DFT results

With DFT (PBE), we obtain for LaCuS2 in P21/c an average volume per atom of 20.9 Å3/atom. Experiment gives it a volume of 20.86 Å³/atom (diffraction).
Calculations on CsNiWCl<sub>6</sub> in Pmma, orthorhombic with r2SCAN+U+rVV10 yield a ρ<sub>calc</sub> of 3.75 g/cm3 and an E<sub>compound</sub> − E<sub>competing</sub> phases of 75 meV/atom.
With DFT (LDA), we obtain for I-copper tungsten sulfide (compare: mixture) a LDA equilibrium volume of 19.73 Å3/atom and a formation energy in the local density approximation of -0.459 eV atom⁻¹.
With DFT (PBE), we obtain for L10 iron palladium a ρ<sub>calc</sub> of 9.72 g/cm3, an E<sub>compound</sub> − E<sub>competing</sub> phases of 14 meV/atom, an atomisation energy per atom of 4.37 eV atom⁻¹ and a DOS(E<sub>F</sub>) of 0.67 per eV per atom.